Hf7Te in Fm-3m / PBEsol / formation energy -0.12 eV/atom
Chevrel-phase NpMo6Se8, +1.5% biaxial strain in the (0001) plane / MGGAC / magnetic moment 0.20 μB/atom
magnesium gallate in R3m / LAK (remark: doubtful: it includes the strain energy of another functional's geometry) / formation energy -2.46 eV/atom
ScGe2BiTe5 in P3m1, -3% biaxial strain in the (0001) plane / HSE06 / computed band gap 0.66 eV
C6H16B2Cl4N2 in P-1, +3% biaxial strain in the (001) plane / r2SCAN+D3(BJ) / electron effective mass 1.10 m_e
Ti2ReSSe5 in Cm, on the lattice of Mo2ReSSe5 / HSE06+D3(BJ) / computed band gap 0.00 eV
intermetallic Pt3Mn4 in R3, at 5 GPa / MACE-MPA-0 (machine-learned potential) (remark: not the ground state) / volume 14.1 Å³/atom
PtAu15 in P-6m2 / r2SCAN / volume 17.4 Å³/atom
beryllium magnesium telluride (BeMg6Te7) in R3 / PET-OMAD-S (machine-learned potential) / formation energy -0.74 eV/atom
intermetallic LiMgBi in Cmcm / PET-OMAD-S (machine-learned potential) (remark: doubtful: it includes the strain energy of another functional's geometry) / formation energy -0.10 eV/atom
TaV5C4 in P4/m / r2SCAN / density of states within about 0.2 eV of the Fermi level 0.506 states/eV per atom
sodium mercury tin selenide (Na2HgSnSe4) in I-42m / HLE16 (remark: doubtful) / hole mass (harmonic mean over directions) 0.992 m_e
ScInTa2O8 in P2 / HSE06 / computed band gap 5.26 eV
InHBr2 in I4/mcm / r2SCAN / formation energy -0.59 eV/atom
BaLuTe2F in P4/mmm / PET-MAD-S 1.6 (machine-learned potential) / shear modulus (Hill average) 31.85 GPa / Young's modulus (Hill average) 79.10 GPa / elastic constant C11 106.3 GPa / elastic constant C12 26.88 GPa / elastic constant C13 13.12 GPa / elastic constant C33 141.6 GPa
aluminum bismuth sulfide (AlBiS) in Cmc21 / PBEsol / volume 26.8 Å³/atom
CdZn3S2Se2 in Pmm2 / r2SCAN / formation energy -0.87 eV/atom
PtGeNiSi3 in Pm / HSE06 / density of states within about 0.4 eV of the Fermi level 0.228 states/eV per atom
ordered In0.5Ga0.5P in P3m1 / PBEsol (remark: without LO-TO splitting) / highest zone-center phonon 352 cm-1 [experiment: In0.5Ga0.5P (alloy, F-43m): highest zone-centre phonon 372 cm⁻¹ (infrared transmission)]
intermetallic FePd4Ni4 in C2/m, +1% biaxial strain in the (100) plane / EAM (force field) / volume 13.1 Å³/atom
Ta3Ag2 in I4/mmm / EAM (force field) (remark: doubtful: it relaxed to a cell whose proportions differ from the given one's by over 8%) / volume 18.3 Å³/atom
HgIn2PbI3Cl in P1, P1 order with 40% unlike pairs / r2SCAN / formation energy -0.73 eV/atom
Ca2Ni6SnC in R-3m, +2.4% biaxial strain in the (0001) plane / r2SCAN (remark: doubtful: the average over energy may be far from the value at the Fermi level itself, and can even change the other way) / density of states within about 0.2 eV of the Fermi level 0.540 states/eV per atom
intermetallic La4AgZn2Al in C2 / HSE12s / density of states within about 0.4 eV of the Fermi level 0.771 states/eV per atom